Computed values

formula; symmetry; case; theory; remark; result; experiment
WMoSe₄; P-6m2, hexagonal; +2% (0001) biaxial strain, out-of-plane dimension fixed; LDA; -; "hole effective mass (harmonic mean over directions) 0.807 m₀; E_strained − E_unstrained 10.95 meV per atom; avg. in-plane stress (+ = tension) 4.510 GPa"; -
MgCdGa₄O₈; F-43m, cubic; +2% (001) biaxial strain, out-of-plane dimension fixed; PBE; -; "lowest q = 0 optical phonon frequency ν_opt (minus sign if imaginary) 116.1 cm⁻¹; mean electronic dielectric constant ε∞ 4.271; polarization-averaged long-wavelength refractive index 2.067"; -
Si₈C₇Ge; P3m1, trigonal; -; SCAN; -; density of states N(E) averaged over approximately EF ± 0.4 eV 0.099 states/eV per atom; -
Si2CO6; C222; -; PBE; doubtful; hole effective mass (harmonic mean over directions) 2.478 m₀; -
TiS₂ (titanium disulfide); P-3m1, trigonal; -; PBE+D3(BJ); -; volume 18 Å³/atom; volume 18.96 Å³/atom (diffraction)
In2GaAsSb2; P3m1; -; LDA; -; volume 30 Å³/atom; -
Ge₅HfN₈; I-4, tetragonal; -; optB88-vdW; -; CBM effective mass 0.21 m₀; -
Al4NPSb2; R3m; at 1 GPa; r2SCAN; -; volume 22 Å³/atom; -
TaW₆; Fmmm, orthorhombic; (010) plane strained biaxially by +2%; EAM (force field); -; "E_strained − E_unstrained 19.49 meV per atom; avg. in-plane stress (+ = tension) 9.307 GPa"; -
Ga₄Al₄P₇As; P3m1, trigonal; +1% uniaxial strain parallel to [0001]; PBE+D3(BJ); -; hole effective mass (harmonic mean over directions) 0.286 m₀; -
ZnSnS₂; R3m, rhombohedral; -; r2SCAN; -; hole effective mass (harmonic mean over directions) 0.663 m₀; -
SiGe; Pnma, orthorhombic; +1% uniaxial strain parallel to [010]; PBE; -; "E_strained − E_unstrained 0.984 meV per atom; stress along the uniaxial loading direction (positive for tension) 1.426 GPa"; -
InGaSb₂; Ima2, orthorhombic; -; PET-MAD-S 1.6 (machine-learned potential); -; K0 44 GPa; -
Sr₂ZrHfO₆; P4/mmm, tetragonal; under 8 GPa; PBEsol; -; CBM effective mass 0.46 m₀; -
Al₂AsSb; R3m, rhombohedral; -; PET-MAD-S 1.6 (machine-learned potential); -; E_f -0.4 eV per atom; -
antifluorite lithium telluride; -; +0.75% uniaxial strain parallel to [001]; PBEsol+D3(BJ); without LO-TO splitting; ω_max(Γ) 351 cm⁻¹; -
ZrTe₂ (zirconium ditelluride); P-3m1, trigonal; (0001) plane strained biaxially by -0.75%; LDA (VWN); -; "density of states N(E) averaged over approximately EF ± 0.2 eV 0.354 states/eV per atom; mean Fermi velocity ⟨vF⟩ 5.526 10⁵ m/s"; -
ZrTiSi2; P21/m; +1.6% biaxial strain in the (001) plane; PBE; -; "a 5.265 Å; unit cell dimension b 3.783 Å; c 6.724 Å; ρ 4.843 g/cm^3; average nearest-neighbour interatomic distance 2.575 Å; shortest Si–neighbor distance in the first coordination shell 2.457 Å"; -
ScGaN2; P4/mmm; -; PET-OMAD-S (machine-learned potential); -; K0 218 GPa; -
TlTcO4; I41/a; -; PBEsol; -; CBM effective mass 1.15 m₀; -
In₅P₂As₃; Imm2, orthorhombic; (010) plane strained biaxially by +0.75%; GFN1-xTB (tight binding); -; volume 28 Å³/atom; -
Li₂NbBiO₆; R3, rhombohedral; -; SevenNet-l3i5 (machine-learned potential); -; E_f -1.8 eV per atom; -
CdZnTe2; P3m1; +1.5% biaxial strain in the (0001) plane; HSE06; -; calculated smallest direct gap 1.659 eV; -
WMoS₂Se₂; P-6m2, hexagonal; (0001) plane strained biaxially by -0.5%; GFN1-xTB (tight binding); "doubtful: it relaxed to a cell whose proportions differ from the given one's by over 8%; without LO-TO splitting"; ω_max(Γ) 400 cm⁻¹; -